Calculated properties

Compound; Symmetry; Case; Functional; Result; measured
Ti-Cu compound Ti3Cu4; No. 139; (001) biaxial strain, ε = +2%; r²SCAN+D3(BJ)-ATM; "density of electronic states g(E) within roughly 0.2 eV on either side of the Fermi level 0.400 states/eV per atom; spin polarization around the Fermi energy -7.14 %; maximum local spin moment 0.367 μB"; unstrained Ti3Cu4 (I4/mmm): ordered moment = 0.17 μB (single crystal, for Ti, 5 K, single-crystal neutron diffraction)
NbVF6; I4/mmm; -; CHGNet 0.3.0 (machine-learned potential); cell volume per atom 17.1 Å³/atom; -
hafnium dioxide; No. 137; -; PBE0; calculated band-gap energy 7.08 eV; HfO2 (P21/c): band gap = 5.9 eV
LaTaO4; P4/nbm; -; HSE06; calculated smallest valence-to-conduction band gap at the same k-point 6.038 eV; -
ScSb3Ga4O12; P2; -; HSE06; enthalpy of formation -1.84 eV/atom; -
Ca5Mg; P-6m2; -; HSE06; calculated band-gap energy 0.00 eV; -
TiWSe2Te2; No. 187; in the unit cell of NbWSe2Te2; PBEsol+DMFT; calculated band-gap energy 0.00 eV; -
tungsten molybdenum selenide (WMoSe4); No. 8; P = 6 GPa; HSE06+D3; "first-shell W bond distance (max.) 2.494 Å; volumetric strain -9.941 %"; -
MAX-phase V2GaC; -; +3.6% axial strain in the [11-20] direction; PET-OMat-S (machine-learned potential); lowest Γ-point phonon frequency excluding acoustic modes (imaginary reported as negative) 99.90 cm⁻¹; -
tantalum tungsten silicide (TaWSi2); No. 38; -; PET-OMat-S (machine-learned potential); bulk elastic modulus 211 GPa; -
MnGa12; Im-3; -; PBEsol; cell volume per atom 15.9 Å³/atom; -
CaBeSbH; P3m1; -; HSE06; calculated band-gap energy 1.86 eV; -